Formula & Symmetry & System & expt. & Theory & Remark & Calculated bandgap [eV] \\
\hline
InB3NP3 & Pm & - & - & SOGGA & - & 0.00 \\
Ag2HfS2Se & C2/m & +2% uniaxial strain along [010] & - & r2SCAN meta-GGA & - & 1.42 \\
Mn4Pt2CuAg & C222 & +2% biaxial strain in the (001) plane & - & HISS & - & 0.00 \\
C9H6FeO8 & P-1 & at 1 GPa & - & HSE06+D3(BJ) & - & 3.67 \\
Sc2Sb2Se3Te3 & Pm & at 4 GPa & - & LAK & - & 0.34 \\
CsHgTlCl6 & P312 & - & - & r2SCAN meta-GGA & - & 2.54 \\
PtZr3Se6Te2 & P3m1 & at 4.5 GPa & - & rev-vdW-DF2 & - & 0.00 \\
BST 50/50 & Cm & - & Ba0.5Sr0.5TiO3 (alloy, Pm-3m): optical gap = 3.05 eV (film, spin-coated at 5500 rpm on Si(100), annealed 850 C, reflectance Tauc plot) & WC & - & 2.04 \\
ZrV2Se4Te2 & P3m1 & spins alternating (10-10) planes & - & rev-vdW-DF2 & - & 0.00 \\
CaNb2S6 & C2/m & - & - & HSE06 hybrid DFT & - & 1.71 \\
ScAg2O4 & I41/a & +0.75% uniaxial strain along [001] & - & DFT-LDA & - & 0.00 \\
LuScSi & I4/mmm & -3% biaxial strain in the (001) plane & - & HSE06 hybrid DFT & - & 0.00 \\
Ca3BiO6 & R-3 & - & - & OFR2 & - & 0.00 \\
2H-ScCuO2 & - & - & ScCuO2 (phase not stated): optical gap = 3.3 eV & GLLB-SC & - & 4.37 \\
AuSn4 & I41/a & - & - & SCAN+rVV10 & - & 0.00 \\
Fe4Si3Ge3 & C222 & +1.5% uniaxial strain along [001], other dimensions held & - & DFT (PBEsol) & doubtful: the gap is so narrow that the bands may be crossed or inverted & 0.14 \\
chalcopyrite MgSiP2 & I-42d & +1% uniaxial strain along [100] & unstrained MgSiP2 (chalcopyrite, I-42d): band gap = 2.34 eV (UV-vis-NIR transmittance) & PBEsol+D3 & - & 1.17 \\
In2SnBr4 & C2/m & - & - & HSE06 hybrid DFT & - & 2.34 \\
Hf3Rh2PdAl3 & P-62m & -3% biaxial strain in the (0001) plane & - & mBEEF & - & 0.00 \\
MoAlO2 & R-3m & at 8 GPa & - & HSE06 hybrid DFT & - & 0.00 \\
SnSSe & Cmc21 & - & SnSSe (alloy, P-3m1): band gap = 1.59 eV (nanostructure, diffuse reflectance) & r2SCAN meta-GGA & - & 1.14 \\
NaAg3HfTe4 & P-43m & +1.6% uniaxial strain along [001] & - & HSE06 hybrid DFT & - & 2.37 \\
beta-oxygen & - & at 1.5 GPa & - & TASK & - & 2.61 \\
CdAl2O4 & Imma & - & - & DSH & - & 5.39 \\
Ca2PtAu & Amm2 & +2.4% uniaxial strain along [100] & - & optB88-vdW & - & 0.00 \\
AgAuNiSn & P3m1 & - & - & rSCAN & - & 0.00 \\
Mg2CdS2Te & Cmc21 & - & - & HSE06 hybrid DFT & - & 3.10 \\
Nb2GeSTe & P3m1 & - & - & DFT-LDA & - & 0.00 \\
Ag3InSn2 & P6/mmm & - & - & DFT-LDA & - & 0.00 \\
BaSrZr2O6 & Amm2 & +2% biaxial strain in the (100) plane & - & HSE06@PBE & - & 5.20 \\
Sr2Cu3O5 & Immm & -2.25% biaxial strain in the (001) plane & - & r2SCAN-L & - & 0.00 \\
Ta2Ir5RuGe4 & I4/mmm & +2.4% biaxial strain in the (001) plane & - & HSE06 hybrid DFT & - & 0.00 \\